First-principles data

## F–Y pair (3-fold coordinated F) in 2-nm-thick HfO₂ on top of 1.17-nm-thick SiO₂
DFT (PBEsol) results
equivalent oxide thickness teq: 1.62 nm

## Cu₃I₂Cl (P3̄m1)
HSE06 hybrid DFT results
calculated minimum direct band gap: 2.36 eV

## CdBiO₂Cl (P2₁/m)
r2SCAN+rVV10 results
conduction-band density of states effective mass: 0.61 mₑ
smallest principal value of the conduction-band effective mass tensor: 0.51 mₑ
electron effective mass in the heaviest direction: 0.71 mₑ
splitting between the lowest and next conduction bands at the conduction band minimum: 1.09 eV
valence-band DOS effective mass: 2.83 mₑ
lowest hole effective mass in any crystal direction: 1.11 mₑ

## c-BN with 10^18.82 cm⁻³ of Be incorporated during growth (1100 °C, anion share 0.3, 10^−1 bar hydrogen) and a subsequent anneal at 700 °C
r2SCAN results
remark: hydrogen from H2 or its compound with the anion, whichever gives it the lower chemical potential; in holes, at the solubility limit
log₁₀(doping limit/cm⁻³): 16.86

## RuThB₂ (101) surface (Pnma)
DFT (PBE) results
surface energy σ: 1.8 J m-2

## BaRb₂Te₂ (011̄3) surface (P3̄m1)
r2SCAN+rVV10 results
surface energy σ: 0.3 J m-2

## potassium calcium fluoride (Pnma)
r2SCAN meta-GGA results
ΔHf: -3.7 eV/atom

## Pt₃Cs₂S₄ (Fmmm), hydrogen at an interstitial site (Hᵢ)
the study of a defect (r2SCAN+rVV10, against HSE06's band edges) results
E_f(defect) at EF = (EV + EC)/2 for the most favorable chemical potentials: 2.01 eV
defect formation energy of interstitial hydrogen in the +1 charge state for EF at the top of the valence band: 0.71 eV

## BaAuSb (P63/mmc), (10-13) surface
DFT (PBE) results
surface energy σ: 0.6 J m-2

## GaNb₃N (130) surface (Cmcm)
RPBE results
ΔE_N (RPBE): -1.40 eV

## thorium nitride chloride (P4/nmm)
vdW-DF-cx results
calculated minimum direct band gap: 2.60 eV

## LuBa₂LiSi₂ (P4̄m2)
r2SCAN meta-GGA results
volume per atom: 29 Å³ per atom

## AlGaTeSe (010) surface (Fmmm)
r2SCAN+D4 results
surface energy σ: 0.2 J m-2

## Ni₄NdSr₃ (R3̄m)
r2SCAN meta-GGA results
volume per atom: 28 Å³ per atom

## wurtzite AlP (P63mc)
r2SCAN meta-GGA results
density ρ: 2.34 g/cc
ΔE vs. competing phases: 5 meV per atom
cohesive energy per atom: 4.23 eV/atom
experiment: AlP (F-43m): cohesive energy 4.31 eV per atom (with the zero-point energy taken out); AlP (zincblende, F-43m): density 2.38 g/cm³

## Na₃Sc₂P₃O₁₂ (R32)
r2SCAN meta-GGA results
ΔHf: -2.8 eV/atom